1. Ti₂NbC₂ [R-3m]: DFT (r2SCAN) volume 12.4 Å³/atom
2. monoclinic AlNbO₄ [C2/m]: DD-RSH-CAM with spin-orbit coupling calculated band gap 6.62 eV
3. Hf₂Ni₃Al₅ [Fm-3m], (210) surface, spin polarization neglected: DFT (r2SCAN) surface energy 1.64 J/m2
4. Ta2Rh3Pd3 [Pmmm]: DFT (r2SCAN) net magnetic moment 0.00 μB/atom
5. Ag2In2SeS3 [C2], gap: HSE06, wavelength: 589, thickness: 500: r²SCAN with independent particles and HSE06's gap spread of the onset of absorption between polarisations 0.22 eV, absorption coefficient at 589 nm 6.34 per μm, limiting solar efficiency of a film 500 nm thick 30.2 %, electronic permittivity by independent particles 6.41
6. Ga4SnO8 [C2/m]: hybrid DFT (HSE06) calculated least direct gap 4.15 eV
7. LiAg₇Mg₁₆Ga₈Te₃₂ [I-42m]: HSEsol volume 31.4 Å³/atom
8. InAsTe₃ [R3m]: hybrid DFT (HSE06) calculated least direct gap 1.11 eV, calculated band gap with spin-orbit coupling 0.23 eV
9. Lu₂GeO₅ [C2/c]: DFT (r2SCAN) formation energy -3.14 eV/atom
10. PtSnSe [P2₁3], (210) surface: DFT (r2SCAN) surface energy 1.04 J/m2
11. Au₅Sn [R32]: r²SCAN+rVV10 shear modulus 20 GPa, Young's modulus 58 GPa; vs measured: Young's modulus = 62 GPa (resonance)
12. Ir₂Al₃ [P-3m1], (11-20) surface: DFT (r2SCAN) surface energy 1.78 J/m2
13. Cs₃ZnBr₅ [I4/mcm], start: r²SCAN: GW (G0W0 from r²SCAN) calculated band gap 6.63 eV
14. InTa₇O₁₉ [P-6c2], Naᵢ center: r²SCAN, against HSE06's band edges defect's donor level, below the conduction-band bottom 0.52 eV, defect's deepest level, from the nearer band edge 0.52 eV
15. LiCuAl₂Te₄ [I-4]: optB86b-vdW volume 28.6 Å³/atom
16. KInTe₂ [I4/mcm]: r²SCANh net magnetic moment 0.00 μB/atom
17. Cu2MgSnTe4 [I-42m]: r²SCANh formation energy -0.43 eV/atom
18. Re₂Al [I4/mmm], (103) surface: DFT (r2SCAN) surface energy 2.93 J/m2
19. Sc3Te2Se [C2/m]: hybrid DFT (HSE06) calculated band gap 0.00 eV
20. La6UO12 [R-3]: hybrid DFT (HSE06) complexity factor of the electrons in HSE06 0.1, least vertical distance from the electrons' band to the next, near its edge, in HSE06 0.65 eV, assured complexity factor of the electrons in HSE06 0.1, assured density-of-states mass of the electrons in HSE06 10.02 mₑ, least vertical distance from the electrons' band to the next, near its edge, in HSE06, up to 5 eV 0.65 eV
21. In₂TeSe [R3m], (01-18) surface: DFT (r2SCAN) (remark: may be polar) surface energy 0.32 J/m2
22. ScMgAl₂ [P4/mmm], Nᵢ center: DFT (r2SCAN) binding energy of one added N atom 1.90 eV, volume that one added N atom takes up 2.7 Å³, change of the cell's net moment with one N atom added 0.00 μB
23. Fe3Co4 [I4/mmm]: DFT (r2SCAN) formation energy -0.19 eV/atom
24. LaNi₂P₂ [I4/mmm]: DFT-PBEsol density 7.08 g/cm³, energy above competing phases 14 meV/atom, states at Fermi level 0.38 per eV per atom
25. TlS [R-3m]: DFT (r2SCAN) formation energy -0.31 eV/atom; vs measured: TlS (I4/mcm): formation enthalpy = -52.72 kJ/mol (298 K)
26. Hf₃MnFe₈ [P3m1], (01-12) surface: DFT (r2SCAN) surface energy 2.55 J/m2
27. La2MgPd2 [P4/mbm], (301) surface: DFT (r2SCAN) surface energy 0.98 J/m2
28. Ba₇Sr₈LaO₁₆ [R-3m], (10-17) surface: DFT (r2SCAN) surface energy 0.60 J/m2
29. spinel AlV₂O₄ [Fd-3m], (211) surface: DFT (r2SCAN) surface energy 1.93 J/m2
30. BaGeO₃ [P2₁2₁2₁], Agᵢ center: r²SCAN, against HSE06's band edges defect's donor level, below the conduction-band bottom 1.07 eV, defect's acceptor level, above the valence-band top 4.42 eV, defect's deepest level, from the nearer band edge 1.07 eV
31. Sr2Ag2Al [Fdd2], (101) surface: DFT (r2SCAN) surface energy 0.70 J/m2
32. β-LiAlO₂: DFT (r2SCAN) density 2.72 g/cm³, cohesive energy 5.67 eV/atom; vs measured: density = 2.685 g/cm³ (β, orthorhombic)